Compound & Space group & Case & measured & Theory & Result \\
\hline
indium aluminum arsenide (In$_7$AlAs$_8$) & No. 25 & - & - & r²SCAN & formation energy -0.41 eV per atom \\
Li$_2$MgPb intermetallic & No. 225 & - & - & PBE & lowest optical phonon at the zone centre (negative if imaginary) 125.8 cm⁻¹ \\
LiIrGa$_2$ intermetallic & No. 225 & - & volume 13.53 Å³/atom (diffraction) & r²SCAN & volume 13.7 Å³ per atom \\
Na3As-type Li$_3$P & - & (0001)-plane biaxial strain: +3%, cell clamped out of plane & - & r²SCAN & lowest optical phonon at the zone centre (negative if imaginary) 123.5 cm⁻¹ \\